Simulation summary

crystal & symmetry & system & method & result & experiment \\
\hline
rhombohedral N$_2$SiZn & R3m, rhombohedral & Cu$_\text{Zn}$, site fraction 1/7 & PBE0 & theoretical widest gap near the Fermi level 1.131 eV; theoretical gap between filled and empty levels 0.000 eV; net spin moment of the cell 0.999 μB; largest spin moment on one atom 0.371 μB & - \\
hexagonal AsO$_4$Tl$_3$ & P6$_3$, hexagonal & Si$_\text{As}$, site fraction 1/4 & AM05 & theoretical widest gap near the Fermi level 2.524 eV; theoretical gap between filled and empty levels 0.000 eV & - \\
hexagonal MgO$_3$Zn$_2$ & P6$_3$mc, hexagonal & neutral V$_\text{Mg}$, supercell size: 48 atoms & B3LYP & theoretical widest gap near the Fermi level 2.138 eV; theoretical gap between filled and empty levels 0.857 eV; net spin moment of the cell 2 μB; largest spin moment on one atom 0.486 μB & MgO3Zn2 (alloy, P63mc): band gap = 3.99 eV (film, optical transmission) \\
cubic AsNa$_3$S$_4$ & I$\bar{4}$3m, cubic & Si$_\text{As}$, site fraction 1/4 & PBE & theoretical widest gap near the Fermi level 1.356 eV; theoretical gap between filled and empty levels 0.000 eV & - \\
triclinic O$_2$Si & P1, triclinic & - & r2SCAN & theoretical widest gap near the Fermi level 6.387 eV; theoretical gap between filled and empty levels 6.387 eV & O2Si (quartz, P3121): band gap = 9.3 eV (single crystal, 298 K, indirect) \\
cubic RbCdF3 & Pm-3m & - & HSE06@PBE & theoretical widest gap near the Fermi level 5.083 eV; theoretical gap between filled and empty levels 5.083 eV & - \\
PbS & P63mc & Sb substituting for S, 1 in 18 & HSE06 & theoretical widest gap near the Fermi level 0.303 eV; net spin moment of the cell 1 μB; largest spin moment on one atom 0.032 μB & undoped PbS (phase not stated): band gap = 0.41 eV (bulk value) \\
trigonal AlGaInN$_3$ & P3m1, trigonal & - & LDA & theoretical widest gap near the Fermi level 0.791 eV; theoretical gap between filled and empty levels 0.791 eV & - \\
orthorhombic HfO$_4$Ti & Pmma, orthorhombic & Pd$_\text{Ti}$, x_Pd = 25% & PBEsol & theoretical widest gap near the Fermi level 1.084 eV; theoretical gap between filled and empty levels 1.084 eV & HfO4Ti (orthorhombic, Pbcn): optical gap = 3.42 eV (film, as deposited, indirect allowed transition, XPS Hf:Ti 0.48:0.52, optical absorption) \\
Cu2S3O12 & R-3 & Cd substituting for Cu (site 2 of 2), 1 in 4 & r2SCAN & theoretical widest gap near the Fermi level 4.934 eV; theoretical gap between filled and empty levels 0.000 eV & - \\
Ge3Si & P3m1 & neutral Si-on-Ge antisite (site 3 of 6), 32-atom cell & mBJ & theoretical widest gap near the Fermi level 0.935 eV; theoretical gap between filled and empty levels 0.935 eV & - \\
triclinic Sb$_4$SeTe$_5$ & P$\bar{1}$, triclinic & Bi$_\text{Sb}$ (next to 2 Se and 4 Te), site fraction 1/12 & LAK & theoretical widest gap near the Fermi level 0.431 eV; theoretical gap between filled and empty levels 0.431 eV & - \\